1. hcp zinc: optB86b-vdW longitudinal speed of sound 4.13 km/s, transverse speed of sound 2.35 km/s, Debye temperature 304 K [lab value: longitudinal speed of sound = 4.17 km/s (plate (bulk) velocity), transverse speed of sound = 2.44 km/s (polycrystal, 295 K), Debye temperature = 308 K (calorimetric, from low-temperature specific heat)]
2. TiAu2 (I4/mmm): BLYP (remark: in its own antiferromagnetic order) magnetic moment 0.00 μB/atom
3. Ca2CuO3 (Immm): SCAN, Reuss's bound, as under hydrostatic pressure bulk modulus 122 GPa
4. double perovskite Ba2MgWO6 (Fm-3m): revPBE+D3 formation energy -2.75 eV/atom
5. Ni2TaAl (Fm-3m): optB88-vdW lattice constant a 5.977 Å [lab value: a = 5.96 Å]
6. vaesite (nickel disulfide): optB88-vdW volume 15.1 Å³/atom [lab value: volume = 15.33 Å³/atom (diffraction)]
7. TlAgSe2 (P-31m): revPBE+D3 (remark: D3 may have made this false) volume 28.0 Å³/atom [lab value: volume = 28.01 Å³/atom (diffraction)]
8. boron carbide (Cm): HSE06+D3 isotropic shear modulus 217 GPa, isotropic Young's modulus 508 GPa, isotropic Poisson's ratio 0.171 [lab value: B4C (R-3m): shear modulus = 200 GPa (300 K, value depends on density), Poisson's ratio = 0.21; B4C (rhombohedral, R-3m): Young's modulus = 441 GPa (293 K)]
9. rock-salt thulium monotelluride, 4f electrons treated as valence: r2SCAN+rVV10 lattice constant a 6.207 Å [lab value: a = 6.049 Å (diffraction)]
10. demicheleite-(Br) (BiSBr) (Pnma): HSE06 hybrid DFT calculated band gap 2.82 eV [lab value: band gap = 1.95 eV (experimental value quoted from Springer Materials)]
11. ferric selenite (P6₃/m): r2SCAN0 volume 14.1 Å³/atom [lab value: volume = 14.04 Å³/atom (293 K, diffraction)]
12. cubic lanthanum dihydride: r2SCAN meta-GGA formation energy -0.74 eV/atom [lab value: formation enthalpy = -48.3 kcal/mol (298 K)]
13. magnesium oxide: GGA-PBEsol (remark: without LO-TO splitting) highest zone-center phonon 387 cm-1 [lab value: highest zone-centre phonon = 396 cm⁻¹ (rocksalt, single crystal, 300 K, infrared spectroscopic ellipsometry)]
14. wurtz-stannite GaCd₂AgS₄: optB86b-vdW calculated band gap 1.00 eV [lab value: band gap = 2.15 eV (300 K)]
15. GdRu2 (P63/mmc): HSE06 hybrid DFT lattice constant a 5.233 Å, lattice constant c 9.031 Å [lab value: a = 5.276, c = 8.904 Å (MgZn2 type (C14))]
16. gamma-CuI (F-43m): r2SCAN meta-GGA lattice constant a 6.023 Å [lab value: a = 6.04 Å (cF8)]